Simulation summary

Q: What does DFT-r2SCAN give for LaSi in Cmcm, No. 63?
A: The atomic volume is 26 Å³ per atom.
In the lab, LaSi (Pnma) shows a volume of 25.16 Å³/atom (diffraction).

Q: What does DFT-r2SCAN give for the Sc2NiAs (001) surface in Pmmn, No. 59 (treated as non-magnetic)?
A: The surface energy γ is 0.7 J m-2.

Task: estimate the DFT-r2SCAN result for Ba4HfTiSe4S4 in Cmmm, No. 65.
Answer: formation energy -2.1 eV per atom

Q: What does RPBE give for Sc9V6C14 in C2/m, No. 12 (compare: mixture)?
A: The volume calculated with the RPBE functional is 11.76 Å³ per atom and the RPBE formation energy is -0.477 eV per atom.

Task: estimate the DD-r2SCANH with spin-orbit coupling result for Li4Ag5CuCd4In10S24 in P1, No. 1.
Answer: calculated bandgap energy 2.5 eV

Task: estimate the DFT-r2SCAN result for Sc6Pd7Al16 in Fm-3m.
Answer: atomic volume 16 Å³ per atom

Task: estimate the r2SCAN+rVV10 result for the La2Zr2O7 pyrochlore (331) surface.
Answer: surface energy γ 1.4 J m-2

Q: What does r2SCAN+rVV10 give for the GeP2N4 (010) surface in Pna21, No. 33?
A: The surface energy γ is 1.4 J m-2.

Task: estimate the HSE06+D3 result for HgCdSO3F4 in P21, No. 4.
Answer: calculated bandgap energy 2.7 eV

Q: What does DFT-r2SCAN give for Ta6V13WS38 in P-3?
A: The crystal density is 4.68 g/cc, the ΔE vs. competing phases is 34 meV/atom, the cohesive energy (E_coh) is 5.05 eV per atom and the DOS at the Fermi level is 0.22 per eV per atom.

Task: estimate the DFT-r2SCAN result for the Mg2PdAu5Zn2Al2 (11-20) surface in P-3m1, No. 164.
Answer: work function φ 4.5 eV

Task: estimate the r2SCAN+rVV10 result for Sr4Mg2Sb2S3 in P-3m1, No. 164.
Answer: atomic volume 28 Å³ per atom

Task: estimate the G0W0 from r2SCAN (with r2SCAN's spin-orbit coupling added) result for Hg2Pt3S8 in R-3m.
Answer: calculated minimum direct band gap (G0W0+SOC) 1.65 eV and calculated difference between the direct and fundamental band gaps (G0W0+SOC) 0.42 eV

Q: What does DFT-r2SCAN give for Mg5InGa6Al3Te20 in C2, No. 5?
A: The G is 17 GPa and the E-modulus is 43 GPa.

Q: What does r2SCAN+rVV10 give for Cd4Te3Se in P-43m?
A: The magnetization M is 0.0 Bohr magnetons per atom.

Task: estimate the DFT-PBEsol result for Li2Co2Ga3 in I4/mmm, No. 139.
Answer: G 46 GPa and E-modulus 108 GPa

Q: What does DFT-r2SCAN give for Al15WO24 in R32, No. 155?
A: The largest atomic magnetic moment is 0.78 μ_B, the spontaneous magnetization is 0.00 T and the energy of the lowest non-ferromagnetic order relative to the ferromagnetic state is -284 meV per magnetic atom.

Task: estimate the DFT-r2SCAN result for neutral V_{N} in Mn4ScN5 in R-3m, No. 166.
Answer: vacancy-induced change in total magnetic moment 0.33 μ_B

Q: What does DFT-r2SCAN give for Sr2La2Cu3O10 in I4/mmm?
A: The magnetization M is 0.0 Bohr magnetons per atom.

Q: What does r2SCAN+rVV10 give for Mg4In5 in Cmmm, No. 65?
A: The crystal density is 5.43 g/cc, the ΔE vs. competing phases is -1 meV/atom, the cohesive energy (E_coh) is 2.41 eV per atom and the DOS at the Fermi level is 0.36 per eV per atom.

Task: estimate the DFT-r2SCAN result for the tetragonal CuRh2O4 (101) surface.
Answer: work function φ 5.1 eV

Task: estimate the DFT-r2SCAN result for HfMnSi in Pnma, No. 62.
Answer: crystal density 9.26 g/cc, ΔE vs. competing phases -89 meV/atom, cohesive energy (E_coh) 5.50 eV per atom and DOS at the Fermi level 0.24 per eV per atom

Task: estimate the DFT-r2SCAN result for Nb4Si3P5 in P-42m, No. 111.
Answer: calculated bandgap energy 0.0 eV

Q: What does DFT-HSE06 give for RhSn10Ge4SbO32 in F222, No. 22?
A: The formation energy is -1.6 eV per atom.